Calculated properties

Task: estimate the PBEsol+SOC result for Cu<sub>2</sub>V<sub>3</sub> in I4/mmm (pressure: 4 GPa).
Answer: density of electronic states g(E) within roughly 0.2 eV on either side of the Fermi level 0.738 states/eV per atom

Task: estimate the DFT (PBEsol) result for Ga<sub>6</sub>NP<sub>2</sub>As<sub>3</sub> in P3m1.
Answer: C<sub>44</sub> 40.43 GPa, ν<sub>VRH</sub> 0.285, Vickers hardness H<sub>V</sub> from an empirical formula 6.134 GPa, polycrystalline longitudinal elastic wave velocity v<sub>l</sub> 5.191 km/s, S-wave velocity of the polycrystalline material 2.847 km/s and Debye temperature from elastic constants 349.0 K

Task: estimate the DFT (PBEsol) result for BaCu2Al in R-3m (+1.5% uniaxial strain along [0001]).
Answer: calculated band gap E<sub>g</sub> 0.00 eV

Task: estimate the hybrid DFT (HSE06) result for TiZnGe in P-6m2 (remark: doubtful: it relaxed to a cell whose proportions differ from the given one's by over 8%).
Answer: C<sub>44</sub> 65.34 GPa

Task: estimate the r2SCAN+D3(BJ) result for GaIn<sub>3</sub>Se<sub>3</sub>S in Cm (uniaxially strained by +0.5% along [001]) (remark: without LO-TO splitting).
Answer: highest phonon wavenumber at q = 0 (without LO–TO splitting) 287 cm^-1

Q: What does DFT (PBEsol) give for MgLa2SiO6 in C2/m?
A: The calculated direct gap E<sub>g</sub>,dir is 3.929 eV.

Q: What does r2SCAN+D3(BJ) give for ZrHfS<sub>3</sub>Te in Cm (biaxially strained by +1.5% in the (100) plane)?
A: The frequency of the lowest Γ-point optical mode (negative values denote imaginary frequencies) is 62.42 cm^-1.

Task: estimate the r2SCAN+D3(BJ)-ATM result for In3GaP4 in Amm2.
Answer: volume 25.4 Å³/atom

Task: estimate the DFT (r2SCAN) result for Cu<sub>3</sub>SeS in R3.
Answer: density of electronic states g(E) within roughly 0.4 eV on either side of the Fermi level 0.700 states/eV per atom, Γ-point frequency of the computational cell's topmost phonon branch 268.8 cm^-1 and mixing energy relative to Cu<sub>3</sub>S<sub>2</sub> and Cu<sub>3</sub>Se<sub>2</sub> in the R32 structure 4.749 meV atom⁻¹

Q: What does DFT (r2SCAN) give for Sr<sub>3</sub>SiCl<sub>2</sub> in Immm?
A: The unit-cell edge length a is 4.558 angstrom, the cell length b is 6.163 angstrom, the lattice parameter c is 13.39 angstrom, the calculated density is 3.196 g/cm^3, the mean nearest-neighbor separation is 3.070 angstrom and the mean separation ⟨d⟩ between strontium and its 6 closest neighbors is 3.158 angstrom.

Experimentally, GaP (zinc blende, F-43m) has a band gap of 2.26 eV (indirect).
Q: What does optB88-vdW give for GaP in P63/mmc?
A: The calculated band gap E<sub>g</sub> is 0.00 eV.

Q: What does PET-MAD-S 1.6 (machine-learned potential) give for InNb<sub>2</sub>B<sub>2</sub> in Cmmm?
A: The volume is 13.7 Å³/atom.

Q: What does DFT (PBEsol) give for orthorhombic calcium metagermanate perovskite (uniaxially strained by +1% along [001])?
A: The frequency of the lowest Γ-point optical mode (negative values denote imaginary frequencies) is 139.4 cm^-1, the average high-frequency dielectric constant is 4.577 and the zero-frequency electronic refractive index (directional average) is 2.139.

In experiments on AlB2 (P6/mmm), the density is 3.17 g/cm³ (hexagonal, X-ray density) and a = 3.005, c = 3.257 Å (C32).
Q: What does DFT (PBEsol) give for AlB2 in P6/mmm?
A: The calculated density is 3.179 g/cm^3, the mean nearest-neighbor separation is 1.947 angstrom, the unit-cell edge length a is 2.999 angstrom, the lattice parameter c is 3.258 angstrom and the mean separation ⟨d⟩ between aluminum and its 12 closest neighbors is 2.378 angstrom.

Q: What does hybrid DFT (HSE06) give for GaFe<sub>3</sub> in Immm?
A: The calculated band gap E<sub>g</sub> is 0.00 eV.

Q: What does DFT (r2SCAN) give for InPd<sub>2</sub>Mn in Fm-3m (pressure: 2.5 GPa)?
A: The calculated band gap E<sub>g</sub> is 0.00 eV.

Q: What does PET-OMAD-S (machine-learned potential) give for InPd<sub>2</sub>Zn in Fm-3m?
A: The heat of formation is -0.53 eV/atom.

Task: estimate the DFT (PBEsol) result for Al<sub>2</sub>Fe<sub>3</sub>Si in P4/mmm (remark: doubtful: it relaxed to a cell whose proportions differ from the given one's by over 8%).
Answer: volume 11.0 Å³/atom

Task: estimate the PBEsol+SOC result for ZnNiBaBr<sub>6</sub> in P312.
Answer: net magnetization 0.22 μB per atom

Q: What does optB88-vdW give for Ti<sub>3</sub>Si in Cmcm?
A: The volume is 15.5 Å³/atom.

Task: estimate the DFT (r2SCAN) result for rhombohedral lanthanum ferrite (uniaxially strained by -1% along [0001]).
Answer: mean lateral strain ε<sub>lat</sub> 0.215 %

Task: estimate the DFT (r2SCAN) result for AuV<sub>2</sub>C in R3m.
Answer: calculated density 10.43 g/cm^3, mean nearest-neighbor separation 2.202 angstrom, unit-cell edge length a 2.926 angstrom, lattice parameter c 20.02 angstrom and average of the 12 shortest interatomic distances from the Au site 2.875 angstrom

When Cr2Zr (Fd-3m) is measured, the volume is 15.65 Å³/atom (diffraction).
Task: estimate the DFT (r2SCAN) result for C15 Cr<sub>2</sub>Zr.
Answer: volume 15.0 Å³/atom

Task: estimate the DFT (PBEsol) result for Ga<sub>5</sub>InSb<sub>4</sub>As<sub>2</sub> in P1.
Answer: heat of formation -0.15 eV/atom

Q: What does DFT (r2SCAN) give for M'-type yttrium tantalate (biaxially strained by -1% in the (010) plane)?
A: The strain energy E<sub>s</sub> is 2.826 meV atom⁻¹ and the average of the two in-plane principal stresses (tension taken as positive) is -3.735 GPa.

Task: estimate the hybrid DFT (HSE06) result for BaPtZn in P63/mmc.
Answer: heat of formation -0.72 eV/atom

Q: What does PET-OMat-S (machine-learned potential) give for Au<sub>2</sub>La<sub>2</sub>SbP in P3m1?
A: The arithmetic mean of the Voigt and Reuss shear moduli is 35.02 GPa, the Young's modulus (Voigt–Reuss–Hill average) is 90.93 GPa, the C<sub>11</sub> is 135.1 GPa, the C<sub>12</sub> is 62.20 GPa, the C<sub>13</sub> is 51.02 GPa and the C<sub>33</sub> is 93.32 GPa.

Task: estimate the DFT (PBEsol) result for SnHf<sub>3</sub>O<sub>8</sub> in P2.
Answer: heat of formation -3.07 eV/atom

Task: estimate the DFT (r2SCAN) result for GaInAlBSb<sub>2</sub>As<sub>2</sub> in Pm.
Answer: calculated density 5.226 g/cm^3, mean nearest-neighbor separation 2.388 angstrom, unit-cell edge length a 5.903 angstrom, cell length b 4.077 angstrom, lattice parameter c 8.129 angstrom and cell angle beta (conventional cell) 90.07 °

Task: estimate the PET-OMAD-S (machine-learned potential) result for TiNbC<sub>2</sub> in Pmmn.
Answer: arithmetic mean of the Voigt and Reuss shear moduli 154.9 GPa, Young's modulus (Voigt–Reuss–Hill average) 386.1 GPa, ν<sub>VRH</sub> 0.246, polycrystalline longitudinal elastic wave velocity v<sub>l</sub> 8.391 km/s, S-wave velocity of the polycrystalline material 4.868 km/s and Debye temperature from elastic constants 735.3 K

Q: What does vdW-DF-cx give for CaWO<sub>4</sub> (calcium tungstate) in P2/c (biaxially strained by -1.6% in the (100) plane)?
A: The strain energy E<sub>s</sub> is 3.822 meV atom⁻¹ and the average of the two in-plane principal stresses (tension taken as positive) is -3.100 GPa.

Task: estimate the WC result for Hf<sub>3</sub>Ca<sub>3</sub>Sb<sub>2</sub>P<sub>4</sub> in P-1.
Answer: volume 22.3 Å³/atom